Crystal & Space group & Case & Theory & Remark & Result & experiment \\
\hline
ZrInSb$_{2}$ & Amm2, no. 38 & - & HSE06 & - & computed band gap 0.00 eV & - \\
2H-SnS2 & P-3m1 & +3% shear strain between [11-20] and [1-100] & r²SCAN+D3(BJ) & - & computed band gap 1.61 eV & SnS2 (P-3m1): band gap 2.2 eV (n-type) \\
CaTaIr$_{2}$Al & I$\bar{4}$m2, no. 119 & on the lattice of CaZrIr2Al & WC & - & density of states within about 0.2 eV of the Fermi level 0.652 states/eV per atom & - \\
BaTiN₂ & P4/nmm, tetragonal & - & optPBE-vdW & - & energy of formation -1.48 eV per atom & - \\
ZrPtZn2 & Cmcm & - & HISS & - & computed band gap 0.00 eV & - \\
MgCdSe2 & Cm & at 1 GPa & GW (G0W0 from HSE06) & - & computed smallest direct gap 3.130 eV & - \\
lead(II) telluride & P6$_{3}$/mmc, no. 194 & - & PBEsol & - & volume 34.0 Å³ per atom & PbTe (Fm-3m): volume 33.61 Å³/atom (298 K, diffraction) \\
HfPdCuGa$_{2}$ & I$\bar{4}$m2, no. 119 & on the lattice of HfPdCuSi2 & BEEF-vdW & - & density of states within about 0.2 eV of the Fermi level 0.621 states/eV per atom & - \\
CsFeF6 & R-3m & on the lattice of CsOsF6 & HSE06 & - & computed band gap 4.13 eV & - \\
Sc3Si5 & P-62m & - & r2SCAN & - & volume 16.7 Å³ per atom & - \\
AgGaSeTe & Cc, no. 9 & - & MACE-MPA-0 (machine-learned potential) & - & volume 28.7 Å³ per atom & - \\
Y3Au2In & P4/mmm & -1% biaxial strain in the (100) plane & PET-OMat-S (machine-learned potential) & without LO-TO splitting & top optical phonon 162 cm⁻¹ & - \\
Ba$_{2}$MgInZn$_{2}$Ga$_{4}$ & C222, no. 21 & -1.5% biaxial strain in the (001) plane & r2SCAN & - & lowest optical phonon at the zone centre (negative if imaginary) 57.98 cm⁻¹ & - \\
CsScGeBr$_{6}$ & P312, no. 149 & at 1 GPa & PBEsol & without LO-TO splitting & top optical phonon 261 cm⁻¹ & - \\
SrAg$_{2}$Zn & R3m, no. 160 & - & PBEsol & - & resistivity times mean free path, ρλ (mean over directions) 13.08 10⁻¹⁶ Ω m²; resistivity times mean free path, ρλ (in the basal plane) 10.47 10⁻¹⁶ Ω m²; resistivity times mean free path, ρλ (along c) 26.17 10⁻¹⁶ Ω m²; Poisson's ratio (Hill average) 0.338; longitudinal speed of sound in a polycrystal 3.235 km/s; transverse speed of sound in a polycrystal 1.601 km/s & - \\
Sn$_{2}$HfGeN$_{4}$ & Cm, no. 8 & +3% uniaxial strain along [010] & RS-DDH & - & computed band gap 1.90 eV & - \\
TiWZn4 & P4/mmm & - & HSE06 & - & energy of formation 0.04 eV per atom & - \\
SrBa$_{2}$PbTeSe$_{3}$ & Pm, no. 6 & - & r²SCAN+rVV10 & - & mean electron mass 0.42 electron masses & - \\
VNb4 & C2/m & - & r2SCAN & - & lowest optical phonon at the zone centre (negative if imaginary) 73.94 cm⁻¹ & - \\
Sc$_{2}$Co$_{3}$Ir$_{3}$B$_{4}$ & Cmmm, no. 65 & - & HSE03 & - & computed band gap 0.00 eV & - \\
Mg5AsP7 & Cm & - & PBEsol & - & energy of formation -0.42 eV per atom & - \\
Ti3ZnGa3Ge2 & P-62m & - & HSE06 & - & density of states within about 0.2 eV of the Fermi level 0.370 states/eV per atom & - \\
Zn$_{3}$TeS$_{2}$ & I2$_{1}$2$_{1}$2$_{1}$, no. 24 & +2% biaxial strain in the (001) plane & PBEsol & - & volume 20.1 Å³ per atom & - \\
PtNO$_{2}$F$_{6}$ & Cmmm, no. 65 & at 3 GPa & LDA & doubtful: the run may have ended in a false, metastable or unconverged electronic or spin state & volume 10.7 Å³ per atom & - \\